First-principles data

Q: What does GGA-PBEsol give for a neutral N vacancy (VN) (next to 6 Nb) in ZrNb3C2N2 (P3m1, no. 156) (calculated in a cell of 32 atoms)?
A: The near-Fermi-level density of states (DOS, window half-width ≈ 0.4 eV) is 0.369 states/eV per atom.

Q: What does GGA-PBE give for a substitutional Cd impurity at the Al site (CdAl) (next to 2 Ir and 6 Rh) in IrRh2Al3 (C2/m, no. 12) (site fraction 1/12) (remark: doubtful: it includes the strain energy of another functional's geometry)?
A: The substitutional energy is 2.2 eV.

Task: estimate the rSCAN result for a sheet of TaS2.
Answer: near-Fermi-level density of states (DOS, window half-width ≈ 0.4 eV) 0.430 states/eV per atom

Task: estimate the PW91 result for neutral H at an interstitial site (H_i) in zinc blende gallium monophosphide (calculated in a cell of 32 atoms).
Answer: net spin magnetisation per cell 0.917 μB and maximum site-projected spin moment 0.107 μB

Task: estimate the GGA-PBE result for the (110) surface of NiSi2 (Fm-3m) (7.7 Å film).
Answer: nearest-neighbor distance averaged over all atoms 2.336 Å, height difference between the highest and lowest nuclei in the film 5.759 Å and minimum nearest-neighbour distance 2.296 Å

Q: What does GGA-PBEsol give for Cr substituting for Fe in FeSb2 (I4/mcm) (1 in 8)?
A: The unit-cell parameter a is 6.302 Å, the cell parameter along the c axis is 5.679 Å, the average bond length at the dopant site (10 nearest neighbors) is 2.784 Å and the ΔV/V (per-atom volumes) is 0.879 %.

Q: What does GGA-PBEsol give for the (111) surface of L12 HfAl3 (Pm-3m) (11.7 Å film)?
A: The γ_surf is 1.2 J/m^2.

Task: estimate the revPBE result for the (001) facet of rock salt thallium monoiodide (7.1 Å slab).
Answer: calculated bandgap 2.9 eV
In experiments on bulk TlI (Cmcm), the band gap is 2.79 eV.

Q: What does HSE give for a neutral Sn vacancy (VSn) (10-fold site) in Zr2IrAuSn2 (R3m, no. 160) (calculated in a cell of 24 atoms)?
A: The calculated widest gap in the density of states around EF is 0.516 eV and the calculated energy gap between occupied and unoccupied states is 0.083 eV.

Q: What does LDA give for the (11-20) facet of Ga2PAs (P3m1, no. 156) (5.9 Å slab)?
A: The EA is 4.7 eV.

Task: estimate the RPBE result for a substitutional C impurity at the N site (CN) (next to 6 In) in ScInYN3 (P-3m1, no. 164) (5.56% C-doped) (remark: doubtful: the moment doesn't fit the electron count, so bands are partly filled on this k-mesh).
Answer: calculated widest gap in the density of states around EF 0.285 eV and calculated energy gap between occupied and unoccupied states 0.000 eV

Task: estimate the GGA-PBE result for an isolated sheet of NiTiCl6 (R3, no. 146) (2-layer slab).
Answer: VBM depth below vacuum 6.9 eV

Task: estimate the GGA-PBEsol result for InBr (Cmcm).
Answer: heat of formation -0.7 eV per atom
Measurements on it find a formation enthalpy of -41.9 kcal/mol (298 K).

Q: What does GGA-PBE give for a substitutional Bi impurity at the Ge site (BiGe) in Si2GeSn (R3m, no. 160) (site fraction 1/7) (remark: doubtful)?
A: The near-Fermi-level density of states (DOS, window half-width ≈ 0.4 eV) is 0.187 states/eV per atom.

Q: What does rev-vdW-DF2 give for WMoSe4 (Pmma, no. 51)?
A: The calculated minimum direct band gap is 1.047 eV.
In experiments on WMoSe4 (alloy, P63/mmc), the smallest direct gap is 1.56 eV (optical absorption at room temperature).

Q: What does SCAN give for PtPdSi2 (Pmc21, no. 26)?
A: The near-Fermi-level density of states (DOS, window half-width ≈ 0.4 eV) is 0.243 states/eV per atom.

Q: What does GGA-PBEsol give for a substitutional Fe impurity at the Si site (FeSi) (site 1 of 2) in LaSi2NbO8 (I-4m2, no. 119) (site fraction 1/8)?
A: The unit-cell parameter a is 6.875 Å, the cell parameter along the c axis is 6.029 Å, the average bond length at the dopant site (4 nearest neighbors) is 1.727 Å and the ΔV/V (per-atom volumes) is 0.668 %.

Task: estimate the LDA result for a sheet of NbWS3Se.
Answer: work function φ 6.1 eV

Q: What does LDA give for ScInGa2O6 (R3)?
A: The heat of formation is -2.5 eV per atom.

Task: estimate the PBE0 result for GeSi3O8 (C2, no. 5).
Answer: calculated widest gap in the density of states around EF 7.311 eV and calculated energy gap between occupied and unoccupied states 7.311 eV

Task: estimate the GGA-PBEsol result for a substitutional Nb impurity at the Ta site (NbTa) (site 1 of 2) in TaSiC2 (P3m1, no. 156) (at a (0001) biaxial strain of +1.5% (ordered structure's axes), site fraction 1/8) (remark: doubtful: it includes the strain energy of another functional's geometry).
Answer: substitutional energy 0.2 eV

Q: What does PET-OMAD-S (machine-learned potential) give for CdHg5Zn2S4Se4 (Amm2, no. 38)?
A: The bulk modulus is 57 GPa.

Q: What does LAK give for neutral H at an interstitial site (H_i) in Ge3Si (P-6m2, no. 187) (32-atom simulation cell, Si-rich chemical potentials) (remark: doubtful: it includes the strain energy of another functional's geometry)?
A: The energy of formation is 2.0 eV.

Q: What does PET-OMAD-S (machine-learned potential) give for Pt4SiGe (Cmmm, no. 65)?
A: The Voigt–Reuss–Hill shear modulus is 50.96 GPa, the Young's modulus (Voigt–Reuss–Hill average) is 141.2 GPa, the Voigt-Reuss-Hill Poisson ratio ν_VRH is 0.385, the polycrystalline P-wave velocity is 4.204 km/s, the polycrystalline shear wave velocity is 1.819 km/s and the Debye characteristic temperature from elastic data is 243.6 K.

Task: estimate the optB86b-vdW result for a neutral Se vacancy (VSe) in a sheet of InGaSSe (calculated in a cell of 36 atoms) (remark: doubtful).
Answer: VBM depth below vacuum 5.6 eV

Task: estimate the PBE+D3(BJ) result for a neutral Se-on-Te antisite defect (SeTe) (next to 3 Sb) in ScSbSe2Te (R3m, no. 160) (calculated in a cell of 30 atoms).
Answer: near-Fermi-level density of states (DOS, window half-width ≈ 0.4 eV) 0.180 states/eV per atom

Q: What does SevenNet-0 (machine-learned potential) give for SrMgHf2O6 (I-42m, no. 121) (remark: doubtful: the cell and its end members may not have kept one structure)?
A: The mixing energy relative to SrHfO3 and MgHfO3 in the I4/mcm structure is -31.70 meV/atom.

Q: What does MACE-MPA-0 (machine-learned potential) give for Pb2SeSO6 (Pm, no. 6)?
A: The largest normal-mode wavenumber at the simulation cell's Brillouin-zone center is 862.2 cm-1 and the mixing energy relative to PbSO3 and PbSeO3 in the P21/m structure is 0.787 meV/atom.

Task: estimate the GGA-PBEsol result for a substitutional B impurity at the C site (BC) in CrMoCN (P-6m2, no. 187) (site fraction 1/8).
Answer: unit-cell parameter a 2.772 Å, cell parameter along the c axis 10.86 Å, average bond length at the dopant site (6 nearest neighbors) 2.132 Å and ΔV/V (per-atom volumes) 0.604 %

Q: What does GGA-PBEsol give for Na2AgIn3S6 (C2/m)?
A: The V/N is 20 Å3/atom.

Q: What does WC give for the (11-20) facet of PbSnTe2 (R-3m, no. 166) (9.0 Å slab)?
A: The VBM depth below vacuum is 4.5 eV.

Task: estimate the r²SCAN result for a substitutional Cl impurity at the O site (ClO) in rutile-type zirconium(IV) oxide (site fraction 1/16).
Answer: unit-cell parameter a 4.943 Å, cell parameter along the c axis 3.284 Å, average bond length at the dopant site (3 nearest neighbors) 2.544 Å and ΔV/V (per-atom volumes) 3.874 %